{"compound": "scacchite (MnCl2)", "space_group": "R-3m", "method": "r2SCAN meta-GGA", "total magnetic moment per atom [μB per atom]": 0.00}
{"compound": "K2W3Mo3Se6", "space_group": "P-6", "method": "HSE06 hybrid DFT", "calculated E_g^dir [eV]": 0.67}
{"compound": "ZnFeRhO4", "space_group": "#74", "method": "r²SCAN+U", "maximum magnetic moment on an individual atom [μB]": 4.00, "volume magnetization μ_0M [T]": 0.00, "energy gain of the FM state over the most stable alternative spin configuration [meV per magnetic atom]": -7}
{"compound": "Na2GeO3", "space_group": "#36", "method": "r2SCAN meta-GGA", "density [g/cm^3]": 3.36, "energy relative to the most stable decomposition products [meV per atom]": -60, "cohesive energy of the solid [eV per atom]": 4.37, "expt.": "density = 3.31 g/cm³ (295 K)"}
{"compound": "CaMgAu", "space_group": "#62", "method": "DFT (PBE)", "bulk elastic modulus [GPa]": 49}
{"compound": "Cs3SrInPb3", "space_group": "#36", "method": "HSE06 hybrid DFT", "calculated E_g [eV]": 0.90}
{"compound": "Ge2Si7Cl", "space_group": "#166", "method": "r²SCAN+rVV10", "mean atomic volume [A^3/atom]": 21.5}
{"compound": "Li2Ni7", "space_group": "P-31m", "system": "u: 8.5, double counting: fixed, kelvin: 600", "method": "PBEsol+DMFT at 600 K with U = 8.5 eV and a fixed double counting", "magnetic-ion contribution to the states at the poorer edge of the DMFT gap (0 if there is no gap or a wide band sets it) [%]": 0.0}
{"compound": "BaMgAsH", "space_group": "#156", "method": "G0W0@r²SCAN", "calculated minimum direct gap minus fundamental gap from G0W0, excluding exciton binding [eV]": 0.39}
{"compound": "Ba2Al6S11", "space_group": "#1", "method": "r2SCAN meta-GGA", "density [g/cm^3]": 2.92, "energy relative to the most stable decomposition products [meV per atom]": 35, "cohesive energy of the solid [eV per atom]": 4.63}
{"compound": "CeAuSb2", "space_group": "#129", "method": "r2SCAN meta-GGA", "maximum magnetic moment on an individual atom [μB]": 0.86, "expt.": "ordered moment = 1.8 μB (single crystal, for Ce, 2 K, neutron diffraction)"}
{"compound": "CaCu2S2", "space_group": "#164", "method": "HSE06 hybrid DFT", "ΔE_f [eV per atom]": -1.12}